tetragonal YKCs2Br6 in I4/mmm was studied in HSE06, where its mean atomic volume equals 41.7 A^3/atom. Within PBEsol, IrPt4Al5 in P4/mmm is found to have a mean atomic volume of 14.1 A^3/atom. Within LDA, orthorhombic NiCoFeV in Pmmm is found to have a mean atomic volume of 10.4 A^3/atom. Within LDA, wurtzite MgTe in P63mc is found to have a mean atomic volume of 32.2 A^3/atom. Experiment gives MgTe (P63mc) a volume of 33.00 Å³/atom (diffraction). Within MACE-MPA-0+D3(BJ) (machine-learned potential), chalcopyrite silver gallium telluride (at 1 GPa) is found to have a mean atomic volume of 29.6 A^3/atom. Experimentally, AgGaTe2 (I-42d) at ambient pressure has a volume of 29.51 Å³/atom (diffraction). Within PBEsol, CsCr5S8 in C2/m (at 0.5 GPa) is found to have a mean atomic volume of 18.3 A^3/atom. Experimentally, CsCr5S8 (C2/m) at ambient pressure has a volume of 18.73 Å³/atom (diffraction). Within r²SCAN+rVV10, monoclinic PtMnSe4 in C2/m is found to have a mean atomic volume of 21.2 A^3/atom. Within PBEsol, orthorhombic ZnBe2SSe2 in Cmc21 is found to have a mean atomic volume of 17.6 A^3/atom.